Benchmark for CaZn2Al2 (I4/mmm)

Lattice constant a
- expt.: 4.127 Å
- calculated, r2SCAN meta-GGA: 4.109 Å

Lattice constant c
- expt.: 11.671 Å
- calculated, r2SCAN meta-GGA: 11.25 Å